First-principles data

| Formula | Space group | Case | Theory | Remark | Cell volume per atom [A^3/atom] | measured |
|---|---|---|---|---|---|---|
| bismuth iridate (Bi2Ir2O7) | Fd-3m, no. 227 | +1.6% axial strain in the [111] direction | r2SCAN | - | 13 | - |
| Cr3B4 | Immm, no. 71 | at 4 GPa | r2SCAN | - | 8 | Cr3B4 (Immm) at ambient pressure: volume = 8.20 Å³/atom (diffraction) |
| Ca5Al4Sn | P4/mmm, no. 123 | - | PBEsol | - | 25 | - |
| TiIrCoAl | F-43m | - | r2SCAN | - | 13 | - |
| CrB-type YSi | Cmcm | - | HSE06 | - | 22 | - |
| PbTl2MoWO8 | R3m, no. 160 | - | HSE06 | - | 18 | - |
| Hf3ZrO8 | P-4m2 | -2% biaxial strain in the (110) plane | PBEsol | - | 11 | - |
| V6NiP | P3, no. 143 | - | PET-OMat-S (machine-learned potential) | - | 13 | - |
| Hf2AlN | R-3m | - | MACE-MPA-0 (machine-learned potential) | - | 16 | - |
| Mg2Pd5Ag3Au2 | Cm, no. 8 | at 5 GPa | PBEsol | - | 15 | - |
| RaPtCl6 | R-3m, no. 166 | +1.5% isotropic strain within the (0001) plane | SG4 | - | 27 | - |
| CaPb2Zr3O9 | Cmmm | at 4.5 GPa | HSE06 | - | 14 | - |
| calcium carbonate (CaCO3) | R32, no. 155 | - | CHGNet 0.3.0 (machine-learned potential) | - | 13 | CaCO3 (R-3c): volume = 12.27 Å³/atom (diffraction) |
| Ag5Li3 | P4/mmm, no. 123 | -0.5% isotropic strain within the (110) plane | PBEsol | - | 17 | - |
| V5W3Pd4 | I4mm, no. 107 | I4mm atomic arrangement with 67% mixed pairs | PET-OMat-S (machine-learned potential) | - | 15 | - |
| Sr2HfTiO6 | P4/mmm, no. 123 | - | LDA | - | 13 | - |
| Ga5As2Sb3 | R3m, no. 160 | - | PBEsol | - | 26 | - |
| CuFeBr2I2 | P1, no. 1 | - | r2SCAN | - | 34 | - |
| Pb4Cd2Se5Te | P-3m1, no. 164 | - | B3LYP | - | 30 | - |
| ScMnPd2 | P4/mmm | - | PBEsol | - | 15 | - |
| body-centered cubic tantalum metal | - | - | r2SCAN | - | 18 | volume = 18.01 Å³/atom (diffraction) |
| PuGe2 | C2/c, no. 15 | +2.25% axial strain in the [001] direction | PBEsol | doubtful: the cells may differ in a second way, such as a distortion that only some of them made, so their differences needn't come from the stated change | 21 | unstrained PuGe2 (I41/amd): volume = 19.36 Å³/atom (diffraction) |
| Ru6AlSi | P4/mmm | - | PET-OMat-S (machine-learned potential) | - | 14 | - |
| beta-TaNO | - | at 20 GPa | PBEsol | - | 10 | TaNO (P21/c) at ambient pressure: volume = 10.66 Å³/atom (diffraction) |
| GeBr3 | R-3, no. 148 | - | HSE06+D3 | - | 39 | - |
| TaPtSi | Pnma | - | MACE-MPA-0 (machine-learned potential) | - | 15 | - |
| Ba2TeSe2 | I4/mmm, no. 139 | - | r2SCAN | - | 35 | - |
| Nb5B6 | Cmmm, no. 65 | +1% axial strain in the [010] direction | r2SCAN | - | 11 | - |
| CdZrO3 | Pnma | - | SOGGA | - | 12 | - |
| BaSrHfS4 | Cmcm | - | HSE06 | - | 27 | - |
| strontium stannate (SrSnO3) | Imma, no. 74 | -2% isotropic strain within the (100) plane | HSE06 | - | 13 | unstrained SrSnO3 (Pnma): volume = 13.07 Å³/atom (diffraction) |
| Ti3Co2RuSi3 | Amm2, no. 38 | - | MACE-MPA-0 (machine-learned potential) | - | 13 | - |